First-principles data

SrMg4La (F-43m), neutral O interstitial, 24-atom cell by v2-sregTM => DOS near E$_{F}$ (about ±0.4 eV) 0.790 states/eV per atom
TiTa5NiPt (Pmm2) by PET-OMat-S (machine-learned potential) => bulk modulus 191 GPa
Al$_{2}$SrSe$_{4}$ (Cccm, #66) by M06-SX => calculated largest gap near E$_{F}$ 4.219 eV, calculated E$_{LUMO}$ − E$_{HOMO}$ 4.219 eV
AgAu$_{4}$Mn(101) surface (P4/mmm, #123), 9.4-Å-thick slab by DFT-PBEsol (remark: not the ground state) => maximum atom-resolved spin moment 4.039 μB
AlIn$_{2}$N$_{2}$P (Pm, #6), Se replacing P (next to 4 In), site fraction 1/4 by PET-OMAD-S (machine-learned potential) => ΔE$_{sub}$ -0.4 eV
Sc$_{2}$La$_{3}$Ge$_{3}$ (P6$_{3}$/mcm, #193), Hf replacing Sc, site fraction 1/8 by MS-B86bl (remark: doubtful: it includes the strain energy of another functional's geometry) => ΔE$_{sub}$ 0.8 eV
YCo2Si2 (I4/mmm) by DFT (r2SCAN) => unit-cell parameter a 3.854 angstrom, cell length c 9.720 angstrom [measured: a = 3.888, c = 9.734 Å (powder, X-ray diffraction)]
La10ZnAgPb6 (P-31m) by vdW-DF3-opt1 => V/N 31 A^3/atom
MnIr2Co (I-4m2), (100) surface, 5.5 Å film by DFT-PBEsol (remark: doubtful) => WF 5.0 eV
Zn$_{5}$Ag$_{2}$Ni(100) surface (I4/mmm, #139), 4.0-Å-thick slab by DFT (r2SCAN) => DOS near E$_{F}$ (about ±0.2 eV) 0.384 states/eV per atom
CuAs$_{2}$Se (P3m1, #156) by rVV10 => E$_{f}$ 0.0 eV/atom
Mn2Cr3FeO8 (R-3m), neutral O vacancy (next to 3 Cr and 1 Mn), 28-atom cell by DFT-PBEsol => cell spin magnetic moment 4 μB, maximum atom-resolved spin moment 3.948 μB